DFT results

Within DFT-PBEsol, AuCaAs(11-20) surface in P6₃mc, hexagonal (11.0 Å slab) is found to have an ionization energy of 4.05 eV.
BaSrCdPBi(100) surface in Cmc2₁, orthorhombic (9.2 Å slab) was studied in DFT (r2SCAN), where its ionization energy equals 3.46 eV.
Within HISS+SOC, an atomically thin sheet of Mo₃W₂S₁₀ in Cm, monoclinic (layer count 2) (remark: doubtful) is found to have an ionization energy of 6.04 eV.
Within N12-SX, a sheet of Ge2PtSe2Te2 is found to have an ionization energy of 5.75 eV.
Measurements on WS2 (R3m) find an ionisation energy of 5.74 eV (film, 1 layer). An atomically thin sheet of 2H-WS₂ in P6₃/mmc, hexagonal (layer count 4) was studied in DFT (LDA), where its ionization energy equals 5.37 eV.
A sheet of W2S3Te in P2/m (3 layers) was studied in r²SCAN+D3(BJ) (remark: doubtful), where its ionization energy equals 4.39 eV.
Within HSE06@PBE, tetragonal YOCl(100) surface (5.8 Å slab) is found to have an ionization energy of 7.13 eV.
Within rev-vdW-DF2, an atomically thin sheet of GeP in P-3m1, trigonal (layer count 2) is found to have an ionization energy of 5.16 eV.